Computed values

Hf5Mn4Ru in P4/mmm; MACE-MPA-0 (machine-learned potential); ΔEf -0.3 eV atom⁻¹
Cu5Hg2Al in I4/mmm; vdW-DF2 (remark: doubtful: it relaxed to a cell whose proportions differ from the given one's by over 8%); ΔEf 0.0 eV atom⁻¹
ClF₂NaSn in P2₁/m; HSE06; ΔEf -2.2 eV atom⁻¹
BaHO₂V in P4/mmm; PBEsol; ΔEf -2.0 eV atom⁻¹
GeIr in P6₃/mmc; SCAN (remark: doubtful: it includes the strain energy of another functional's geometry); ΔEf -0.4 eV atom⁻¹; vs measured: GeIr (Pnma): formation enthalpy -66.2 kJ/mol, or -0.343 eV per atom (by direct synthesis calorimetry)
MnNiSi in Cm; HSE06 (remark: doubtful: it includes the strain energy of another functional's geometry); ΔEf -0.1 eV atom⁻¹
In₂Os in Fddd; PET-OMAD-S (machine-learned potential); ΔEf 0.4 eV atom⁻¹
CsAlTe2 in Immm; WC (remark: doubtful: it includes the strain energy of another functional's geometry); ΔEf -0.8 eV atom⁻¹